Calculated properties

Compound & Space group & Case & Functional & Result & lab value \\
\hline
Rb$_2$ThAu$_2$Se$_4$ & C2/m, no. 12 & - & HSE06 & calculated minimum direct energy gap 1.667 eV & - \\
AuTlBr4 & C2/m & - & LDA & calculated minimum direct energy gap 0.774 eV & - \\
AgZn2InSe4 & I-42m & -4.5% biaxial strain in the (001) plane & GLLB-SC & calculated minimum direct energy gap 1.109 eV & - \\
AlGa$_3$TiO$_8$ & Cm, no. 8 & P = 5 GPa & HSE06 & calculated minimum direct energy gap 4.390 eV & - \\
SbS2 & C2/m & +1% biaxial strain in the (001) plane & LDA & calculated minimum direct energy gap 0.696 eV & - \\
KNaO & P4/nmm, no. 129 & - & HSE06 & calculated minimum direct energy gap 3.834 eV & - \\
ordered Sc$_{0.25}$In$_{0.5}$Al$_{0.25}$N & R3m, no. 160 & - & r2SCAN & calculated minimum direct energy gap 2.118 eV & - \\
hexagonal diamond Si & P63/mmc & -1.5% biaxial strain in the (0001) plane & CAM-B3LYP & calculated minimum direct energy gap 4.829 eV; strain energy 7.714 meV atom⁻¹; average in-plane stress (σ$_{xx}$ + σ$_{yy}$)/2 (tensile > 0) -4.035 GPa & unstrained Si (phase not stated): smallest direct gap = 3.4 eV (4 K) \\
RbLiWO4 & I-4 & -1.2% uniaxial strain along [001] & r2SCAN & calculated minimum direct energy gap 5.570 eV & - \\
Zn2HfTiO6 & R3 & - & HSE06 & calculated minimum direct energy gap 5.020 eV & - \\
ordered PbSe$_{0.5}$Te$_{0.5}$ & P4/nmm, no. 129 & ε$_{biax}$ = +2.4% in the (001) plane, all other strains zero & HSE06 & calculated minimum direct energy gap 0.964 eV; average in-plane stress (σ$_{xx}$ + σ$_{yy}$)/2 (tensile > 0) 2.611 GPa & unstrained PbSe0.5Te0.5 (alloy, Fm-3m): band gap = 0.3 eV (300 K, optical gap) \\
Co$_2$SbAsS$_2$ & P2$_1$, no. 4 & ε = +3% along [001], all other strain components zero & HSE06 & calculated minimum direct energy gap 1.778 eV; strain energy 12.23 meV atom⁻¹; uniaxial stress σ (positive in tension) 8.178 GPa & - \\
ordered AlAs$_{0.4}$Sb$_{0.6}$ & I-4m2, no. 119 & ε$_{biax}$ = +2% in the (001) plane, all other strains zero & r2SCANh & calculated minimum direct energy gap 1.521 eV & - \\
Sc$_2$TaAsO$_8$ & Cmmm, no. 65 & - & HSE06 & calculated minimum direct energy gap 3.030 eV; directional harmonic mean hole mass ⟨1/m$_h$*⟩⁻¹ 2.044 m_0; Voigt–Reuss–Hill shear modulus 110.6 GPa; polycrystalline Young's modulus (Hill) 282.0 GPa; Hill-averaged Poisson ratio 0.276; longitudinal sound velocity v$_l$ (polycrystalline) 7.783 km/s & - \\
LaYO$_3$ & Imma, no. 74 & - & HSE06 & calculated minimum direct energy gap 5.272 eV & - \\
ceria (CeO2) & Fm-3m & -1.5% uniaxial strain along [001] & HSE06 & calculated minimum direct energy gap 3.655 eV & unstrained CeO2 (cubic fluorite, Fm-3m): smallest direct gap = 3.27 eV (powder, UV-vis absorption) \\
AlTe & R-3m, no. 166 & - & MN12-SX & calculated minimum direct energy gap 2.523 eV & - \\
K2ZnCl4 & I4/mmm & on the lattice of Rb2ZnCl4 & HSE06 & calculated minimum direct energy gap 4.957 eV & - \\
BeMg$_2$Zn$_2$Te$_5$ & R3m, no. 160 & - & PBEsol & calculated minimum direct energy gap 1.609 eV & - \\
ZrPdSn & F-43m, no. 216 & ε$_{biax}$ = +2% in the (111) plane, all other strains zero & SCAN0 & calculated minimum direct energy gap 2.323 eV; strain energy 16.82 meV atom⁻¹; average in-plane stress (σ$_{xx}$ + σ$_{yy}$)/2 (tensile > 0) 6.117 GPa & - \\
CsKZrF$_6$ & P312, no. 149 & - & optB88-vdW & calculated minimum direct energy gap 6.789 eV & - \\
Cs$_2$AgTaSe$_4$ & Fddd, no. 70 & +2% axial strain in the [010] direction & sX-LDA & calculated minimum direct energy gap 2.715 eV & - \\
Rb$_2$TlPO$_4$ & Imm2, no. 44 & cell parameters taken from K$_2$TlPO$_4$ & r2SCAN & calculated minimum direct energy gap 4.535 eV & - \\
LiAgGa$_2$Se$_3$Te & P1, no. 1 & cell parameters taken from LiAgAl$_2$Se$_3$Te & vdW-DF-cx & calculated minimum direct energy gap 1.213 eV & - \\